{"compound": "rock-salt HfN", "space_group": "Fm-3m", "method": "GGA-PBEsol", "remark": "doubtful", "intrinsic resistivity at 300 K [μΩ cm]": 11.2, "lab value": "resistivity = 33 μΩ cm (295 K, handbook value)"}
{"compound": "INi", "space_group": "Fm-3m", "method": "GGA-PBEsol", "remark": "doubtful", "calculated density [g cm⁻³]": 8.104}
{"compound": "AlBNNi", "space_group": "P4/nmm", "method": "GGA-PBEsol", "calculated density [g cm⁻³]": 4.983, "mean nearest-neighbour distance [angstrom]": 1.676, "unit-cell parameter a [angstrom]": 3.368, "cell parameter along the c axis [angstrom]": 6.493, "mean distance between the aluminum site and the 13 closest atoms [angstrom]": 2.479}
{"compound": "O3-NaCoO2", "space_group": "R-3m", "method": "DFT-LDA", "bulk modulus [GPa]": 170}
{"compound": "Al8Os3Ru", "space_group": "Immm", "method": "GGA-PBEsol", "bulk modulus [GPa]": 197}
{"compound": "NbSi4W", "space_group": "P4/mmm", "method": "GGA-PBE", "mean density of states in a window of roughly ±0.2 eV centred on EF [states/eV per atom]": 0.243}
{"compound": "ordered Sn0.5Ge0.5Se2", "space_group": "I-4", "method": "GGA-PBEsol", "Hill shear modulus [GPa]": 9.20, "Hill Young's modulus EH [GPa]": 23.06, "single-crystal elastic constant C11 [GPa]": 28.03, "single-crystal elastic constant C12 [GPa]": 1.27, "single-crystal elastic constant C13 [GPa]": 18.97}
{"compound": "ordered NbAs0.5P0.5", "space_group": "P-6m2", "method": "GGA-PBE", "ΔHf [eV/atom]": -0.86}